chalcopyrite ZnSiP2 (I-42d): theory against experiment

Lattice constant c
- experiment: 10.441 Å (chalcopyrite, 298 K)
- experiment: 10.44 Å
- experiment: 10.451 Å (tetragonal)
- experiment: 10.45 Å (chalcopyrite, single crystal X-ray diffraction)
- calculated, GGA-PBEsol: 10.45 Å
- calculated, BEEF-vdW: 10.53 Å
- calculated, r2SCAN+D3: 10.42 Å
- calculated, GGA-PBE: 10.54 Å
- calculated, PBE0: 10.46 Å
- calculated, r2SCAN meta-GGA: 10.46 Å
- calculated, HSEsol: 10.41 Å
- calculated, revTPSS: 10.45 Å
- calculated, BLYP: 10.71 Å
- calculated, vdW-DF-cx: 10.47 Å
- calculated, revPBE+D3: 10.34 Å
- calculated, B3LYP: 10.59 Å
- calculated, HSE06 hybrid DFT: 10.46 Å
- calculated, DFT-LDA: 10.38 Å

Direct gap
- experiment: 2.96 eV (smallest direct gap, 298 K)
- experiment: 3.03 eV (smallest direct gap, 80 K, thermoreflection)
- calculated, GGA-PBEsol: 1.17 eV
- calculated, mBJ: 2.05 eV
- calculated, HSE06 hybrid DFT: 1.99 eV
- calculated, PBE+D3(BJ): 1.33 eV
- calculated, B3LYP: 2.68 eV
- calculated, GGA-PBE: 1.36 eV
- calculated, r2SCAN+rVV10: 1.49 eV
- calculated, r2SCAN meta-GGA: 1.56 eV
- calculated, PBE0: 2.65 eV
- calculated, GAM: 1.81 eV
- calculated, vdW-DF2: 1.70 eV
- calculated, GLLB-SC: 2.24 eV
- calculated, MS2: 1.62 eV
- calculated, vdW-DF3-opt2: 1.29 eV

Electronic dielectric constant
- experiment: 9.68 (along c, 300 K, infrared reflectivity)
- experiment: 9.26 (in the basal plane, 300 K, infrared reflectivity)
- experiment: 9.6 (in the basal plane)
- calculated, r2SCAN+D3(BJ)-ATM: 9.479
- calculated, RPBE: 10.4
- calculated, r2SCAN with independent particles and HSE06's gap, on the r2SCAN structure: 9.05
- calculated, HSEsol: 9
- calculated, r2SCAN meta-GGA: 9.49
- calculated, r2SCAN, on the r2SCAN+D4 structure: 9.48
- calculated, GGA-PBEsol: 10.8
- calculated, DFT-LDA: 10.9
- calculated, PBE0: 8.68
- calculated, PBE+D3: 10.5
- calculated, r2SCAN0: 8.34
- calculated, GGA-PBE: 10.56
- calculated, HSE06 hybrid DFT: 8.86
- calculated, B3LYP: 8.78